Simulation summary

When monoclinic titanium triselenide (space group P2_1/m, no. 11) is calculated with GFN1-xTB (tight binding) (remark: doubtful), the density of states within about 0.4 eV of the Fermi level is 0.536 states/eV per atom and the highest zone-centre vibration of the computed cell is 286.9 cm⁻¹.
When triclinic WNb4 (space group P-1, no. 2) is calculated with rMS-RPBEl, the density of states within about 0.4 eV of the Fermi level is 1.115 states/eV per atom.
We ran HSE03 on ZrTa2Rh9 (space group P-3m1) and found that its density of states within about 0.4 eV of the Fermi level is 0.455 states/eV per atom.
We ran HISS on tetragonal Al3Pd2Co (space group P4/mmm, no. 123) (remark: doubtful: it relaxed to a cell whose proportions differ from the given one's by over 8%) and found that its density of states within about 0.4 eV of the Fermi level is 0.192 states/eV per atom, its spin polarisation near the Fermi level is -0.03 % and its largest spin moment on one atom is 1.674 μB.
We ran r2SCAN+D3(BJ)-ATM on orthorhombic Bi2Ti4Sb5As (space group Amm2, no. 38) (+1.2% isotropic strain within the (010) plane) and found that its density of states within about 0.4 eV of the Fermi level is 0.391 states/eV per atom, its energy relative to the unstrained cell is 3.525 meV/atom and its mean in-plane stress, positive in tension is 2.215 GPa.
We ran DFT-PBEsol on orthorhombic Ga2InPdLa (space group F222, no. 22) and found that its density of states within about 0.4 eV of the Fermi level is 0.472 states/eV per atom.
When monoclinic W2SeSO8 (space group Cm, no. 8) is calculated with DFT-PBEsol, the density of states within about 0.4 eV of the Fermi level is 0.235 states/eV per atom and the highest zone-centre vibration of the computed cell is 962.5 cm⁻¹.
When cubic Ir3RuSr8 (space group Pm-3m, no. 221) ([111] axis strained uniaxially by +2%) is calculated with DFT-PBEsol, the density of states within about 0.4 eV of the Fermi level is 0.727 states/eV per atom, the energy relative to the unstrained cell is 0.705 meV/atom and the uniaxial stress, positive in tension is 0.399 GPa.
When AlB2-type manganese diboride (under +3.38% shear between [0001] and [11-20]) is calculated with r2SCAN+rVV10, the density of states within about 0.4 eV of the Fermi level is 0.144 states/eV per atom and the largest spin moment on one atom is 3.029 μB. Experiment gives unstrained MnB2 (P6/mmm) an ordered moment of 2.6 μB (for Mn, by neutron diffraction).
We ran PBEsol+U+SOC on BaGd2O3 (space group C2/m) and found that its density of states within about 0.4 eV of the Fermi level is 0.350 states/eV per atom, its largest spin moment on one atom is 6.873 μB and its largest orbital moment on one atom, in size is 0.002 μB.
We ran DFT-r2SCAN on triclinic Ga6N2Sb3As (space group P1, no. 1) and found that its density of states within about 0.4 eV of the Fermi level is 0.097 states/eV per atom, its highest zone-centre vibration of the computed cell is 592.2 cm⁻¹ and its energy of mixing from Ga3NAs2 and Ga3NSb2 in the Imm2 structure is 16.76 meV/atom.
When tetragonal AuMn3N (space group P-4m2, no. 115) is calculated with DFT-r2SCAN, the density of states within about 0.4 eV of the Fermi level is 0.414 states/eV per atom, the highest zone-centre vibration of the computed cell is 598.4 cm⁻¹ and the largest spin moment on one atom is 3.578 μB.